Computed values

anatase TiO2 [I41/amd], -1% biaxial strain in the (100) plane; Buckingham (force field) (remark: without LO-TO splitting); top zone-centre optical mode: 873 1/cm [lab value: unstrained TiO2 (anatase, I41/amd): highest zone-centre phonon 639 cm⁻¹ (powder, Raman)]
V2NbCN2 [Pm]; PET-MAD-S 1.6 (machine-learned potential) (remark: without LO-TO splitting); top zone-centre optical mode: 712 1/cm